Computed values

With GGA-PBEsol, we obtain for AlBN2 (Cm) a calculated smallest direct gap of 3.433 eV.

Experiment gives bulk SrTe (Fm-3m) a smallest direct gap of 3.6 eV (optical spectroscopy). Calculations on the (110) facet of rock-salt SrTe (Fm-3m) (7.1 Å film) with HSE06+D3(BJ) yield a calculated smallest direct gap of 1.651 eV.

With r²SCAN, we obtain for GeSb2Se2Te2 (R3m) a calculated smallest direct gap of 0.528 eV.

When bulk MgTa2O6 (P42/mnm) is measured, the band gap is 4.28 eV (absorption edge in optical transmission). With HSE06@PBE, we obtain for the (001) surface of MgTa2O6 (P42/mnm) (9.2 Å film) a calculated smallest direct gap of 4.594 eV.

With DFT-LDA, we obtain for the (11-20) facet of Mg2AsI (P3m1) (6.2 Å film) a calculated smallest direct gap of 0.830 eV.

Calculations on the (100) surface of monoclinic AlNbO4 (C2/m) (17.5 Å film) with GGA-PBE yield a calculated smallest direct gap of 3.311 eV.

In experiments on MgZnO2 (alloy, P63mc), the band gap is 4.5 eV (film). Calculations on the (110) surface of MgZnO2 (P4/mmm) (8.5 Å film) with DFT-LDA yield a calculated smallest direct gap of 2.653 eV.

As measured, MgGeN2 (Pna21) has a band gap of 4.28 eV (film, optical transmittance). With HSE03, we obtain for orthorhombic MgGeN2 a calculated smallest direct gap of 3.879 eV.

When bulk CuI (F-43m) is measured, the band gap is 3.0 eV (approximate). With PBE+D3(BJ), we obtain for a sheet of CuI (P4/nmm) (2 layers) a calculated smallest direct gap of 1.800 eV.

Experiment gives bulk Mg2Ge (fluorite, Fm-3m) a smallest direct gap of 1.6 eV (Γ15 to Γ1 transition, from optical spectra). With PW91, we obtain for the (111) surface of antifluorite Mg2Ge (Fm-3m) (7.4 Å film) a calculated smallest direct gap of 0.731 eV.

Measurements on bulk BiI3 (R-3) find a smallest direct gap of 1.96 eV (single crystal, spectroscopic ellipsometry). With HSE06@PBE, we obtain for a 2D slab of rhombohedral BiI3 (2 layers) a calculated smallest direct gap of 3.156 eV.

With r2SCAN+D3(BJ)-ATM, we obtain for the (100) surface of ZrHf3O8 (Cmmm) (10.3 Å film) a calculated smallest direct gap of 3.153 eV.